Computed values

SrSnO3 (Imma), at 5 GPa | HSE06 | a 5.659 angstrom | b 7.966 angstrom | unit-cell parameter c 5.712 angstrom | crystallographic density Dx 6.561 g/cm^3 | ⟨dNN⟩ 2.123 angstrom | min. O–1NN distance 2.036 angstrom; vs lab value: SrSnO3 (perovskite, Pnma) at ambient pressure: density = 6.434 g/cm³ (from unit-cell volume)
AgCd2GaS4 (Pmn21) | r2SCAN | a 8.176 angstrom | b 6.928 angstrom | unit-cell parameter c 6.635 angstrom | crystallographic density Dx 4.690 g/cm^3 | ⟨dNN⟩ 2.380 angstrom | min. S–1NN distance 2.282 angstrom; vs lab value: a = 8.139, b = 6.939, c = 6.601 Å (293 K, diffraction, on the paper's own axes), density = 4.726 g/cm³ (orthorhombic, X-ray density)
BiSr2SbO4BrCl (Pm, #6), at a pressure of 8 GPa | HSE06 | a 6.360 angstrom | b 4.122 angstrom | unit-cell parameter c 7.577 angstrom | crystallographic density Dx 5.921 g/cm^3 | ⟨dNN⟩ 2.263 angstrom | min. Cl–1NN distance 2.822 angstrom
Hg4Mg2Se5S (P1, #1) | HSE06 | a 7.396 angstrom | b 7.427 angstrom | unit-cell parameter c 7.429 angstrom | crystallographic density Dx 6.369 g/cm^3 | ⟨dNN⟩ 2.573 angstrom
Ca3SiO (Imma, #74), [010] axis strained uniaxially by +0.5% | HSE06 | a 6.649 angstrom | b 9.460 angstrom | unit-cell parameter c 6.671 angstrom | crystallographic density Dx 2.601 g/cm^3 | ⟨dNN⟩ 2.512 angstrom | min. Si–1NN distance 3.098 angstrom; vs lab value: Ca3SiO (Imma): a = 6.67, b = 9.43, c = 6.67 Å (powder X-ray diffraction, on the paper's own axes)
InCrTe4 (P2/m, #10), [010] axis strained uniaxially by -1.5% | PBEsol | a 5.778 angstrom | b 3.806 angstrom | unit-cell parameter c 7.476 angstrom | crystallographic density Dx 6.913 g/cm^3 | ⟨dNN⟩ 2.697 angstrom | min. Te–1NN distance 2.623 angstrom
C13H6F4O4Se (P212121) | rVV10 (remark: doubtful) | a 6.225 angstrom
ordered In0.625Al0.375As0.5Sb0.5 (R3m, #160) | r2SCAN | a 4.374 angstrom | unit-cell parameter c 85.71 angstrom | crystallographic density Dx 5.058 g/cm^3 | ⟨dNN⟩ 2.617 angstrom